Calculated properties

| Crystal | Symmetry | Case | Theory | Result | experimental value |
|---|---|---|---|---|---|
| AsF5 | I4/m | +0.8% biaxial strain in the (001) plane | PBE+D3(BJ) | energy relative to the unstrained cell -0.495 meV/atom; mean in-plane stress, positive in tension 0.155 GPa | - |
| cesium hexabromostannate | Fm$\bar{3}$m | at the lattice parameters of Cs$_{2}$SnI$_{6}$ | r²SCAN+SOC | Poisson's ratio (Hill average) 0.170; longitudinal speed of sound in a polycrystal 0.874 km/s; transverse speed of sound in a polycrystal 0.551 km/s; elastic Debye temperature 50.31 K | - |
| PbAs2Se2Te2 | R-3m | - | r²SCAN+rVV10 | bulk modulus 37 GPa | - |
| Ga$_{2}$TeSe | P$\bar{6}$m2 | - | HSE | theoretical band gap 0.82 eV | GaTe0.5Se0.5 (alloy, monoclinic, C2/m): band gap 1.8 eV (nanostructure, photoluminescence) |